Simulation summary

PBEsol run on GeFe2O4 (Fd-3m) finished: a-axis length = 8.342 Å, calculated density = 5.682 g cm⁻³, average nearest-neighbor distance ⟨d_NN⟩ = 1.875 Å, mean nearest-neighbour (NN) distance of germanium for a coordination number of 4 = 1.786 Å [experiment: a = 8.413 Å (diffraction), density = 5.51 g/cm³ (spinel, calculated from cell)]
PBEsol run on Au1 Cu1 Sn1(001) slab (I4/mmm), 19.4 Å film finished: specific surface energy = 0.99 J/m2
PBEsol run on Se1 Te1 Zr1, nanosheet, under -2% of biaxial strain in its plane finished: vacuum work function = 4.98 eV
PBE run on ilmenite-type LiNbO3(0001) slab, 4.7 Å film finished: electron affinity (EA) = 2.72 eV [experiment: LiNbO3 (R3c): electron affinity = 1.5 eV]